{"formula": "ZnSiN₂ (zinc silicon nitride)", "sg": "P3m1", "case": "+2% axial strain in the [0001] direction", "xc": "GGA-PBE", "hole effective mass (harmonic mean over directions) [m0]": 0.547, "strain energy [meV atom⁻¹]": 4.103, "axial stress under uniaxial loading (tensile positive) [GPa]": 6.429}
{"formula": "IrNi₃Si₄", "sg": "Pm", "case": "+1% biaxial strain parallel to (100)", "xc": "GGA-PBE", "calculated band gap Eg [eV]": 0.00}
{"formula": "AlP (aluminum phosphide)", "sg": "F-43m", "case": "lattice parameters set to AlAs values", "measured": "unstrained AlP (F-43m): bulk modulus 95 GPa", "xc": "PBE+D3(BJ)", "bulk modulus K [GPa]": 50}
{"formula": "Pb2Ge2S3Se3", "sg": "C2/m", "xc": "SCAN", "remark": "doubtful: it includes the strain energy of another functional's geometry", "formation energy from the elements [eV per atom]": -0.20}
{"formula": "Pb4S2SeTe", "sg": "Pm", "case": "+2.25% biaxial strain in the (100) plane", "xc": "r2SCAN+rVV10", "remark": "doubtful: the gap is so narrow that the bands may be inverted", "hole effective mass (harmonic mean over directions) [m0]": 0.305}
{"formula": "SnSi3O8", "sg": "C2", "xc": "RPBE", "average electron effective mass [m0]": 0.96}
{"formula": "Zr6Co7Al16", "sg": "Fm-3m", "case": "-0.5% uniaxial strain along [001]", "xc": "EAM (force field)", "strain energy [meV atom⁻¹]": 0.043, "axial stress under uniaxial loading (tensile positive) [GPa]": -0.176}
{"formula": "SbAlSeTe₂", "sg": "R3m", "xc": "PBE+D3(BJ)", "formation energy from the elements [eV per atom]": -0.32}
{"formula": "AsAlO₃", "sg": "R3m", "case": "at 3 GPa", "xc": "GGA-PBE", "change in cell volume [%]": -2.837}
{"formula": "TiSi (titanium monosilicide)", "sg": "Cmmm", "case": "biaxially strained by +3% in the (001) plane, cell otherwise fixed", "xc": "LAK", "near-Fermi-level density of states (DOS, window half-width ≈ 0.2 eV) [states/eV per atom]": 0.557, "strain energy [meV atom⁻¹]": 23.11, "mean in-plane stress (negative in compression) [GPa]": 8.020}
{"formula": "Pb₂HfNbO₆", "sg": "Fm-3m", "xc": "optB88-vdW", "near-Fermi-level density of states (DOS, window half-width ≈ 0.4 eV) [states/eV per atom]": 0.389}
{"formula": "VPtNi", "sg": "Pmmm", "case": "-3% biaxial strain parallel to (001)", "xc": "GGA-PBEsol", "distance from nickel to the furthest atom in its first coordination sphere [angstrom]": 2.871, "(001) out-of-plane strain [%]": 2.712}
{"formula": "TiS (titanium monosulfide)", "sg": "P-6m2", "case": "-2% axial strain in the [0001] direction", "xc": "GGA-PBEsol", "remark": "doubtful", "near-Fermi-level density of states (DOS, window half-width ≈ 0.2 eV) [states/eV per atom]": 0.210}
{"formula": "fluorite-type ruthenium(IV) oxide", "measured": "RuO2 (P42/mnm): volume 10.46 Å³/atom (diffraction)", "xc": "GFN1-xTB (tight binding)", "volume per atom [Å3/atom]": 10.0}
{"formula": "GaAl4PAs4", "sg": "R3m", "case": "+1% biaxial strain in the (0001) plane", "xc": "PET-OMat-S+D3(BJ) (machine-learned potential)", "volume per atom [Å3/atom]": 22.6}
{"formula": "HgZnSTe", "sg": "P3m1", "case": "at 3 GPa", "xc": "GGA-PBEsol", "a [angstrom]": 4.071, "c [angstrom]": 6.992, "calculated density [g/cc]": 7.043, "average nearest-neighbor distance [angstrom]": 2.472, "shortest center-to-vertex distance in the Te coordination polyhedron [angstrom]": 2.590, "distance from tellurium to the furthest atom in its first coordination sphere [angstrom]": 2.726}
{"formula": "ScGa3O6", "sg": "Cm", "xc": "GGA-PBEsol", "average nearest-neighbor distance [angstrom]": 1.922, "unit cell dimension b [angstrom]": 3.054, "mean bond length between the Sc site and its 6 nearest neighbours [angstrom]": 2.115}
{"formula": "Cd2Nb2O7", "sg": "Fd-3m", "xc": "GGA-PBEsol", "remark": "doubtful", "hole effective mass (harmonic mean over directions) [m0]": 1.727}
{"formula": "PrTl3", "sg": "Pm-3m", "measured": "volume 26.83 Å³/atom (diffraction)", "xc": "PET-OMat-S (machine-learned potential)", "remark": "not the ground state", "volume per atom [Å3/atom]": 28.9}
{"formula": "MgPdZn", "sg": "Imma", "xc": "GGA-PBEsol", "volume per atom [Å3/atom]": 15.9}
{"formula": "Mn3SnN", "sg": "R-3m", "case": "+0.5% biaxial strain in the (0001) plane", "xc": "PET-OMat-S (machine-learned potential)", "volume per atom [Å3/atom]": 12.4}
{"formula": "monoclinic zirconium dioxide", "sg": "P2₁/c", "case": "+2% axial strain in the [001] direction", "measured": "unstrained ZrO2 (P21/c): band gap 5.5 eV", "xc": "GGA-PBEsol", "calculated band gap Eg [eV]": 3.64}
{"formula": "galena (PbS)", "sg": "Fm-3m", "case": "at 3 GPa", "measured": "PbS (Fm-3m) at ambient pressure: volume 25.86 Å³/atom (120 K, diffraction)", "xc": "rSCAN", "volume per atom [Å3/atom]": 25.2}
{"formula": "Si₂GeSb₄", "sg": "P2₁/m", "xc": "PBE+D3", "near-Fermi-level density of states (DOS, window half-width ≈ 0.4 eV) [states/eV per atom]": 0.340}